DFT results

FeSi-type PtAl (P = 3 GPa) was studied in r2SCAN, where its density of states within about 0.2 eV of the Fermi level equals 0.152 states/eV per atom.
AgAl3 in Pm-3m, cubic was studied in PBEsol, where its density of states within about 0.2 eV of the Fermi level equals 0.341 states/eV per atom, its shear modulus (Hill average) equals 23.55 GPa, its Young's modulus (Hill average) equals 65.05 GPa, its elastic constant C11 equals 152.9 GPa, its elastic constant C12 equals 60.32 GPa and its elastic constant C44 equals 14.44 GPa.
Within r2SCAN, body-centered cubic lithium metal (-0.8% equibiaxial strain in (001)) is found to have a density of states within about 0.2 eV of the Fermi level of 0.439 states/eV per atom, a mean Fermi velocity of 9.303 10⁵ m/s, a Drude plasma energy (mean over directions) of 6.955 eV, a Drude plasma energy (in the basal plane) of 6.962 eV, a Drude plasma energy (along c) of 6.939 eV and a resistivity times mean free path, ρλ (mean over directions) of 9.685 10⁻¹⁶ Ω m². Measurements on unstrained Li (Im-3m) find a plasma energy of 6.4 eV (by fitting optical data) and a plasma energy of 6.4 eV (Drude fit to optical data).
TaW2 in P-3m1, trigonal was studied in r2SCAN, where its density of states within about 0.2 eV of the Fermi level equals 0.429 states/eV per atom, its mean Fermi velocity equals 7.386 10⁵ m/s, its Drude plasma energy (mean over directions) equals 7.165 eV, its Drude plasma energy (in the basal plane) equals 7.163 eV, its Drude plasma energy (along c) equals 7.171 eV and its resistivity times mean free path, ρλ (mean over directions) equals 9.084 10⁻¹⁶ Ω m².
Within RPBE, rock-salt NbC in Fm-3m (+2.4% uniaxial strain along [110]) is found to have a density of states within about 0.2 eV of the Fermi level of 0.386 states/eV per atom, a mean Fermi velocity of 7.719 10⁵ m/s, a Drude plasma energy (mean over directions) of 7.287 eV, a resistivity times mean free path, ρλ (mean over directions) of 7.342 10⁻¹⁶ Ω m², an energy relative to the unstrained cell of 9.331 meV/atom and a uniaxial stress, positive in tension of 10.69 GPa.
NbWCN in P3m1, trigonal was studied in LDA, where its density of states within about 0.2 eV of the Fermi level equals 0.144 states/eV per atom.
Within PBE, HfTiGe2Si2 in F222, orthorhombic is found to have a density of states within about 0.2 eV of the Fermi level of 0.349 states/eV per atom.
Within PBEsol, LuAuGe in P63mc, hexagonal (remark: doubtful) is found to have a density of states within about 0.2 eV of the Fermi level of 0.148 states/eV per atom.
Within PBE, ω-titanium is found to have a density of states within about 0.2 eV of the Fermi level of 0.970 states/eV per atom and a mean Fermi velocity of 2.150 10⁵ m/s.
Ni3Si in Pm-3m (+1.6% uniaxial strain along [111], other dimensions held) was studied in PBEsol (remark: doubtful), where its density of states within about 0.2 eV of the Fermi level equals 0.466 states/eV per atom.
AlB2-type tantalum diboride in P6/mmm, hexagonal (P = 3 GPa) was studied in PBEsol, where its density of states within about 0.2 eV of the Fermi level equals 0.330 states/eV per atom, its mean Fermi velocity equals 8.901 10⁵ m/s, its shear modulus (Hill average) equals 222.3 GPa, its Young's modulus (Hill average) equals 545.2 GPa, its elastic constant C11 equals 654.6 GPa and its elastic constant C12 equals 149.1 GPa. Experimentally, TaB2 (P6/mmm) at ambient pressure has a shear modulus of 228 GPa (powder) and a Young's modulus of 550 GPa.
Within PBEsol, HfZrAlN3 in I4mm is found to have a density of states within about 0.2 eV of the Fermi level of 0.192 states/eV per atom, a shear modulus (Hill average) of 190.0 GPa, a Young's modulus (Hill average) of 458.7 GPa, an elastic constant C11 of 520.3 GPa, an elastic constant C12 of 143.2 GPa and an elastic constant C13 of 129.3 GPa.